formula & space group & system & functional & remark & result \\
\hline
orthorhombic Ni3Y4Zn & Pmm2, no. 25 & - & DFT (r2SCAN) & - & shear modulus μ 22 GPa; E-modulus 60 GPa \\
BaTe3 & P-421m & - & r²SCAN+rVV10 & - & volume per atom 35.2 Å³/atom \\
monoclinic NbTi5 & Cm, no. 8 & - & DFT (PBEsol) & - & volume per atom 16.8 Å³/atom \\
MgZn2O3 & Cmc21 & neutral Zn vacancy & r²SCAN+rVV10 & - & change in net spin moment caused by a single vacancy 2 μB \\
trigonal BaLa4O15Ti4 & P3c1, no. 158 & - & DFT (r2SCAN) & - & density ρ 6.14 g cm⁻³; energy relative to the most stable decomposition products 11 meV/atom; cohesive energy (E_coh) 6.89 eV atom⁻¹ \\
orthorhombic GdO4V2 & Imma, no. 74 & - & hybrid DFT (HSE06) & - & formation enthalpy -2.95 eV atom⁻¹ \\
cubic BiMg2O4 & Fd-3m, no. 227 & - & r²SCAN, at 0 K, by one route & - & spontaneous electric polarisation (Ps) 0 μC cm⁻² \\
rhombohedral CdClF & R-3m, no. 166 & - & r²SCAN+rVV10 & - & total magnetic moment per atom 0.00 μ_B/atom \\
triclinic Cs3Cu4O32PbS8 & P1, no. 1 & - & r²SCAN+U & - & formation enthalpy -1.47 eV atom⁻¹ \\
tetragonal SiTi2 & I4/mcm, no. 140 & dilute Sc solute & DFT (r2SCAN) & - & scandium heat of solution 0.60 eV; enthalpy of dissolution per Sc atom at saturation 0.68 eV; relaxation volume of the Sc solute 5.8 Å3 \\
Lu2O3 & Pnma & - & an estimate of Ce³⁺'s light (r²SCAN+U ΔSCF and a learned potential's force constants) & in a strongly distorted host & estimated Stokes shift for trivalent cerium 0.39 eV; est. emission FWHM per band (Ce³⁺ doublet, 300 K) 266 meV \\
LiTi2Al3 & P4/mmm & - & DFT (r2SCAN) & - & volume per atom 15.6 Å³/atom \\